Computed values

At the r2SCAN+rVV10 with HSE06 band edges level, a tetragonal NbP(001)/wurtzite-stannite Cu2MgSiSe4(110) Schottky contact (remark: this method failed a lab check: a barrier's change between two metals on one substrate) shows an electron barrier of 1.22 eV and a hole barrier of 0.90 eV.
According to r²SCAN, CuMg2AlSe4 (I-42m) has a hole polaron mass of 2.9 m_e.
According to r2SCAN with HSE06 band edges, iron at the magnesium position in β-MgMoO4 (crystallographic site 4i, (x, y, z) = (0.2, 0, 0.36)) has a transition level above valence band (+2/+1) of 0.46 eV.
At the HSE06 + SOC level, Ag2Te2O7 (Imma) (remark: The holes are so heavy that they may hop rather than move in bands, which the calculation assumes) shows a undoped Seebeck coefficient (600 K) of -494 μV/K and a undoped Seebeck coefficient (900 K) of -349 μV/K.
According to r²SCAN, arsenopyrite-type IrN2 has a field gradient Vzz (Ir) of -27.8 ×10²¹ V/m², a field gradient's asymmetry (Ir) of 0.66, a quadrupole coupling size (Ir) of 548 MHz and a highest NQR line (Ir) of 293 MHz.
According to r2SCAN+rVV10, Ba8Rh2Ir (C2/m) has a field gradient's asymmetry (Rh) of 0.67, a field gradient Vzz (Ir) of -13.1 ×10²¹ V/m², a field gradient's asymmetry (Ir) of 0.26, a quadrupole coupling size (Ir) of 259 MHz and a highest NQR line (Ir) of 131 MHz.
At the HSE06 + SOC level, p-type transport in HgCd2O3 (Imm2) shows a Seebeck coefficient at 900 K (doping 1e+18 per cm³) of -129 μV/K, a Seebeck coefficient at 900 K (doping 1e+19 per cm³) of -61 μV/K, a Seebeck coefficient at 900 K (doping 1e+20 per cm³) of 338 μV/K and a Seebeck coefficient at 900 K (doping 1e+21 per cm³) of 211 μV/K.
At the r2SCAN+rVV10 level, K2BiAuCl6 (P1) shows a quadrupole coupling size (Au) of 479 MHz and a highest NQR line (Au) of 240 MHz.
At the GW (G₀W₀@HSE06) level, Cd2ZnO3 (Imm2) shows a theoretical least direct gap of 2.05 eV, a theoretical band gap with spin-orbit coupling of 2.04 eV and a theoretical least direct gap with spin-orbit coupling of 2.04 eV.
At the r2SCAN + SOC level, p-type transport in SbS (P-3m1) (remark: The undoped crystal's own electrons and holes change the coefficient by 10 μV/K or more up to 10²⁰ per cm³ at 300 K, up to 10²⁰ at 600 K and up to 10²⁰ at 900 K, and the second set's often at heavier doping and lower temperature too. Those values, of which some even have their sign reversed, hang on the gap, and on giving electrons and holes the same relaxation time. r2SCAN usually makes a gap too narrow. HSE06 gives these bands a gap of 0.05 eV) shows a highest power factor over relaxation time (300 K) of 2.4 ×10¹⁰ W/(m K² s), a highest power factor over relaxation time (600 K) of 4.6 ×10¹⁰ W/(m K² s) and a highest power factor over relaxation time (900 K) of 6.8 ×10¹⁰ W/(m K² s).
According to HSE06, Ca3RuO6 (R-3) has a theoretical band gap of 1.0 eV.
At the r2SCAN+rVV10 level, Cs8Au3Br4 (C2/m) shows a nearest neighbours (Cs–Br) of 3.58 Å and a nearest neighbours (Cs–Au) of 3.59 Å.
At the r²SCAN level, La5AuGa2 (I4/mcm) shows a field gradient Vzz (Au) of -8.23 ×10²¹ V/m², a field gradient's asymmetry (Au) of 0.00, a quadrupole coupling size (Au) of 109 MHz and a highest NQR line (Au) of 54.4 MHz.
At the r2SCAN + SOC level, Ti2FeGa2 (I41/amd) shows a magnetic anisotropy constant of -0.0087 MJ/m³ and a magnetic anisotropy energy of -0.0041 meV per magnetic atom.
At the r2SCAN + SOC level, ScHf3Co4 (Pmmm) shows an orbital moments (spins along c, Sc) of -0.009 μB and an orbital moments (spins along a, Sc) of -0.015 μB.
At the r²SCAN level, PtAg4Au7 (P-1) shows a field gradient Vzz (Pt) of 3.47 ×10²¹ V/m² and a field gradient's asymmetry (Pt) of 0.19.
According to r2SCAN+rVV10 and r2SCAN, WMoTe3Se (P3m1) has a hole polaron mass of 0.75 m_e.
According to r²SCAN, HfMnPt2 (P4/mmm) has a field gradient Vzz (Pt) of -13.0 ×10²¹ V/m² and a field gradient's asymmetry (Pt) of 0.00.
According to r²SCAN, Rb2Na2OsO6 (C2/m) has a field gradient Vzz (Os) of 3.75 ×10²¹ V/m², a field gradient's asymmetry (Os) of 0.38, a quadrupole coupling size (Os) of 77.9 MHz and a highest NQR line (Os) of 39.9 MHz.
At the HSE06 + SOC level, p-type transport in Cu2MgSn3S8 (R-3m) shows a highest power factor over relaxation time (300 K) of 40 ×10¹⁰ W/(m K² s), a highest power factor over relaxation time (600 K) of 61 ×10¹⁰ W/(m K² s) and a highest power factor over relaxation time (900 K) of 71 ×10¹⁰ W/(m K² s).
At the HSE06 + SOC level, holes in LiBaGe2 (Pnma) shows a Seebeck coefficient at 900 K (doping 1e+20 per cm³) of 3 μV/K.
At the GW (G₀W₀@HSE06) level, Cd4ZnO5 (R3m) shows a theoretical band gap of 1.8 eV. Experiment gives Cd0.8Zn0.2O (alloy, Fm-3m) an optical gap of 2.52 eV (film, Optical gap).
At the r2SCAN+rVV10 level, Nb2TeS3 (Pm) shows a rms displacement along one axis at 298 K (Nb) of 0.083 Å, a rms displacement along one axis at 298 K (Te) of 0.088 Å and a rms displacement along one axis at 298 K (S) of 0.090 Å.
At the r2SCAN + SOC level, VPd3Cu2 (P4/mmm) shows a magnetic anisotropy constant of 0.12 MJ/m³ and a magnetic anisotropy energy of 0.062 meV per magnetic atom.